Task: estimate the r2SCAN result for Hg2Nb3O14Tl3 (R-3m).
Answer: atomic volume 13.3 Å³ per atom

Task: estimate the HSE06 result for As32Ge15Sn2Zn15 (P-4).
Answer: atomic volume 23.6 Å³ per atom

Q: What does r2SCAN give for NaLi4CuAs2 (R-3m)?
A: The atomic volume is 17.9 Å³ per atom.

Task: estimate the r2SCAN result for Ga4Li2MgTe8 (P1).
Answer: atomic volume 31.3 Å³ per atom

Task: estimate the r2SCAN+rVV10 result for BeCdSe2 (Pna2_1).
Answer: atomic volume 21.9 Å³ per atom

Q: What does r2SCAN give for Ba5Nb16O25 (I4/mmm)?
A: The atomic volume is 13.6 Å³ per atom.

Q: What does r2SCANh give for AlInO3 (P6_3/mmc)?
A: The atomic volume is 10.8 Å³ per atom.

Task: estimate the r2SCAN result for MnPt5 (Cmmm).
Answer: atomic volume 15.1 Å³ per atom

Task: estimate the HSE06 result for O8PtZn6 (C2/m).
Answer: atomic volume 12.0 Å³ per atom

Task: estimate the r2SCAN result for Be3CaO4 (Pmn2_1).
Answer: atomic volume 9.5 Å³ per atom

Measurements on Ca3Nb4O12F2 (P4332) find a volume of 13.59 Å³/atom (diffraction).
Task: estimate the r2SCAN result for Ca3Nb4O12F2 (C2/c).
Answer: atomic volume 12.7 Å³ per atom

In experiments on Au (Fm-3m), the volume is 16.88 Å³/atom (293 K, diffraction).
Q: What does r2SCAN+rVV10 give for Au (Pm-3n)?
A: The atomic volume is 17.8 Å³ per atom.

When FeSi2 (P4/mmm) is measured, the volume is 12.88 Å³/atom (diffraction).
Q: What does r2SCAN give for tetragonal FeSi2?
A: The atomic volume is 12.2 Å³ per atom.

Q: What does r2SCAN give for TaNbB2 (Pmn21)?
A: The atomic volume is 11.3 Å³ per atom.

Q: What does r2SCAN give for BiNb4Ta (Pmmn)?
A: The atomic volume is 21.4 Å³ per atom.

Q: What does r2SCAN give for AsCuGeS (R3m)?
A: The atomic volume is 20.1 Å³ per atom.